HSE06@PBE run on GaAl3O6 (R3) finished: computed bandgap energy = 6.7 eV; vs lab value: GaAl3O6 (alloy, R-3c): band gap 7.88 eV (film, XPS energy-loss onset)